Calculations on LiGaSi2N4 [I-4] with DFT-r2SCAN yield a G-modulus of 129.4 GPa and an elastic modulus (E) of 319 GPa. With DFT-r2SCAN, we obtain for LuW2B6 [P6/mmm] a theoretical density of 12.13 g/cm^3, a cohesive energy of the solid of 6.77 eV atom⁻¹ and a DOS at the Fermi level of 0.42 per eV per atom. Calculations on Hf2TiCo3As3 [P3m1] with DFT-r2SCAN yield a formation enthalpy of -0.82 eV atom⁻¹. Calculations on Rh$_{2}$MnSi (rhodium manganese silicide) [R$\bar{3}$m] with DFT-r2SCAN yield a calculated bandgap of 0.00 eV. With r2SCAN+rVV10, we obtain for Ag$_{4}$AuSbTe$_{4}$ [Cmc2$_{1}$] a compression modulus of 40 GPa. With DFT-r2SCAN, we obtain for Ru$_{3}$RhGe$_{4}$ (ruthenium rhodium germanide) [R3] a maximum on-site magnetic moment of 0.27 Bohr magnetons, a μ_0M_s of 0.10 T, a magnitude of the spin polarisation P at the Fermi energy of 82 % and an energy advantage of parallel spin alignment over the best alternative arrangement of 8.4 meV per magnetic atom. With DFT-PBE, we obtain for RbMnO$_{2}$ (rubidium manganese oxide) [Pnma] a maximum on-site magnetic moment of 2.87 Bohr magnetons, a μ_0M_s of 0.00 T and an energy advantage of parallel spin alignment over the best alternative arrangement of -34 meV per magnetic atom. Calculations on MnVO3(SO4) [P21] with r2SCAN+U+rVV10 yield a cell volume per atom of 13.8 Å³ per atom. Calculations on the V-Ir-Zn compound VIr$_{2}$Zn [Fm$\bar{3}$m] with DFT-PBE yield a formation enthalpy of -0.32 eV atom⁻¹. With DFT-HSE06, we obtain for YbAsO$_{4}$ [Cmcm] a formation enthalpy of -2.26 eV atom⁻¹. With PBE against the same mixture, we obtain for Mo2Te3Se [R3m] (compare: mixture) a formation energy from competing phases (GGA-PBE) of 7 meV atom⁻¹. With DFT-r2SCAN, we obtain for the K-Pt-Cd compound KPt$_{2}$Cd$_{4}$ [P4/mmm] a compression modulus of 37 GPa. In experiments on K2ZnTe2 (Ibam), the band gap is 3.0 eV (powder, optical). Calculations on K2ZnTe2 [Ibam] with DFT-HSE06 yield a calculated bandgap of 2.89 eV. Calculations on LiAgIn2Se4 [I-4] with DFT-r2SCAN yield a total magnetic moment per atom of 0.00 μB per atom. With r2SCAN+rVV10, we obtain for LaAuSb (lanthanum gold antimonide) [P6$_{3}$/mmc] a theoretical density of 9.51 g/cm^3, an E$_{compound}$ − E$_{competing}$ phases of 2 meV atom⁻¹, a cohesive energy of the solid of 4.72 eV atom⁻¹ and a DOS at the Fermi level of 0.04 per eV per atom. Calculations on Fe3Rh7 [Cmmm] with DFT-r2SCAN yield an E$_{compound}$ − E$_{competing}$ phases of 45 meV atom⁻¹ and a DOS at the Fermi level of 0.91 per eV per atom. With DFT-r2SCAN, we obtain for Mn$_{4}$Co$_{2}$Ga$_{2}$C (manganese cobalt gallium carbide) [I4/mmm] a maximum on-site magnetic moment of 2.95 Bohr magnetons, a μ_0M_s of 1.59 T, a magnitude of the spin polarisation P at the Fermi energy of 4 % and an energy advantage of parallel spin alignment over the best alternative arrangement of 16 meV per magnetic atom. Calculations on TlF (thallium fluoride) [P$\bar{4}$3m] with DFT-HSE06 yield a calculated bandgap of 3.22 eV. With DFT-HSE06, we obtain for BaAgBi [P63/mmc] a theoretical density of 7.48 g/cm^3 and an E$_{compound}$ − E$_{competing}$ phases of -108 meV atom⁻¹. With DFT-r2SCAN, we obtain for LiTaOS [R$\bar{3}$m] a compression modulus of 124 GPa. Measurements on Ag2S (P21/c) find a formation enthalpy of -32 kJ/mol (298 K, thermochemical tables). With r2SCAN+rVV10, we obtain for Ag$_{2}$S (silver sulfide) [Cmcm] a formation enthalpy of -0.11 eV atom⁻¹. With DFT-r2SCAN, we obtain for KMo$_{2}$Br$_{5}$F$_{2}$ [C2] a formation enthalpy of -1.44 eV atom⁻¹. Experimentally, BaFe2OS2 (Pmmn) has an ordered moment of 3.17 μB (for Fe, 1.8 K, neutron powder diffraction). Calculations on BaFe$_{2}$OS$_{2}$ [Pmmn] with DFT-r2SCAN yield a maximum on-site magnetic moment of 2.89 Bohr magnetons, a μ_0M_s of 0.00 T and an energy advantage of parallel spin alignment over the best alternative arrangement of -91 meV per magnetic atom. Calculations on CdAl$_{2}$SeS$_{3}$ [Pc] with DFT-r2SCAN yield a formation enthalpy of -1.11 eV atom⁻¹.